DFT results

TaMo3Se8 (Pmm2, no. 25), P_{Se} (site 3 of 4), 1 in 16
functional: SevenNet-l3i5 (machine-learned potential)
remark: doubtful: it includes the strain energy of another functional's geometry
energy of substitution: 0.5 eV

CaLa2Ni4Ga2 (C2/m, no. 12)
functional: r2SCAN+rVV10
average DOS within approximately ±0.4 eV of the Fermi level: 0.625 states/eV per atom

Sn3Ge3STe5 (P1, no. 1), V_{Ge}^× (next to 2 S and 4 Te), 24-atom cell
functional: AM05
computed largest E_g near the Fermi energy: 0.263 eV
computed E_LUMO − E_HOMO: 0.000 eV

rock-salt HoSb
functional: DFT (LDA)
net magnetization: 1.9 Bohr magnetons per atom

HfNb2C3 (P-3m1), (10-10) surface, 8.3 Å film
functional: DFT-r2SCAN
average nearest-neighbor distance ⟨d_NN⟩: 2.085 angstrom
slab thickness between the outermost nuclei: 7.030 angstrom
separation of the closest pair of atoms: 1.957 angstrom

NbWMoS6 (P3m1, no. 156), Se_{S} (site 1 of 6), 1 in 24
functional: r2SCAN+D3(BJ)
average DOS within approximately ±0.4 eV of the Fermi level: 0.248 states/eV per atom

BaSn2Te3 (Pmc21, no. 26)
functional: r2SCAN+SOC
hole effective mass (harmonic mean over directions): 0.717 m0

Ru4Rh3 (P63/m, no. 176), (0001) surface, 10.7 Å film
functional: DFT-HSE06
average DOS within approximately ±0.2 eV of the Fermi level: 0.995 states/eV per atom

MoRu2 (P63/mmc, no. 194), (0001) surface, 6.5 Å film
functional: DFT-PBEsol
computed electronic band gap: 0.0 eV

Y5CuGa4 (P4/mmm, no. 123), (110) surface, 9.8 Å film
functional: DFT-r2SCAN
electron work function: 3.4 eV

Pt3Al (P4/mbm, no. 127), Na_{Pt} (site 3 of 3), 1 in 24
functional: DFT-PBEsol
remark: doubtful: a label or description may not fit the structure that was computed
energy of substitution: 1.2 eV

Pd5AuAl6 (P2/m), (001) surface, 6.5 Å film
functional: DFT-HSE06
computed electronic band gap: 0.0 eV

Ta2Ni3 (P4/nmm, no. 129), (100) surface, 4.7 Å film
functional: EAM (force field)
surface formation energy: 2.2 J/m^2

Ti3NbC2N2 (R3m, no. 160)
functional: DFT-PBEsol
minimum optical phonon frequency ω_min at the Γ point (imaginary modes negative): 145.8 cm⁻¹

Ag3GaTe4 (I-42m, no. 121), B_{i}^×, 32-atom cell
functional: DFT-r2SCAN
average DOS within approximately ±0.4 eV of the Fermi level: 0.476 states/eV per atom

Ge2SbS3 (P21/m, no. 11)
functional: PET-OMat-S (machine-learned potential)
remark: doubtful: it includes the strain energy of another functional's geometry
formation energy per atom: -0.1 eV per atom

CdO, (110) film, about 11 Å thick
functional: DFT-HSE06
remark: doubtful: this k-mesh is coarse for a metal
electron affinity (EA): 4.1 eV

VW3 (Fm-3m, no. 225)
functional: DFT-PBEsol
computed electronic band gap: 0.0 eV

Bi3AsSe2 (C2/c, no. 15), (010) surface, 13.8 Å film
functional: HISS
remark: doubtful: it includes the strain energy of another functional's geometry
surface formation energy: 0.1 J/m^2

GdBiS3 (Cm, no. 8)
functional: DFT-HSE06
net magnetization: 1.4 Bohr magnetons per atom

Ti13Mo13Si2C24 (R3, no. 146), close pair
functional: DFT-r2SCAN
lattice parameter a: 11.00 angstrom
c lattice constant: 15.89 angstrom
minimum distance between the two silicon atoms: 2.327 angstrom

Ti2InS (R3m, no. 160)
functional: DFT-PBEsol
Debye temperature from elastic constants: 425.6 K

Ag2Cu3In (P3m1), Mg substituting for Ag (site 3 of 4), 1 in 16
functional: DFT-PBEsol
lattice parameter a: 2.862 angstrom
c lattice constant: 25.77 angstrom
average bond length at the dopant site (12 nearest neighbors): 2.842 angstrom
ΔV_atom/V_atom: 0.299 %

RhIn2 (I4/mcm)
functional: r2SCAN+SOC
average DOS within approximately ±0.4 eV of the Fermi level: 0.458 states/eV per atom

La2PtSe (R-3m), Cl substituting for Se, 1 in 7
functional: DFT-PBEsol
energy of substitution: 0.1 eV

La2Ni2Ga (C2/c, no. 15)
functional: DFT-PBEsol
remark: without LO-TO splitting
top zone-centre optical mode: 184 cm⁻¹

ScNbPt2Sn2 (Pmn21, no. 31), (100) surface, 4.4 Å film
functional: DFT-HSE06
remark: doubtful: it includes the strain energy of another functional's geometry
surface formation energy: 1.7 J/m^2

IrSnTe4 (C2/m)
functional: DFT-PBEsol
average DOS within approximately ±0.2 eV of the Fermi level: 0.403 states/eV per atom

MnFe4Ni (Amm2, no. 38), (010) surface, 7.1 Å film
functional: DFT-r2SCAN
net magnetization: 2.7 Bohr magnetons per atom

CrI3 (R-3, no. 148), free-standing 2D crystal, 2 layers
functional: HISS
computed electronic band gap: 2.0 eV
measured: CrI3 (R-3): optical gap 1.51 eV (film, 2 layers, 10 K, transmission absorption spectroscopy)

SrNiGe2 (R-3m, no. 166), (11-20) surface, 4.0 Å film
functional: r2SCAN+rVV10
surface formation energy: 1.1 J/m^2

TiAgIn (C2/m, no. 12), (100) surface, 14.3 Å film
functional: WC
net magnetization: 0.2 Bohr magnetons per atom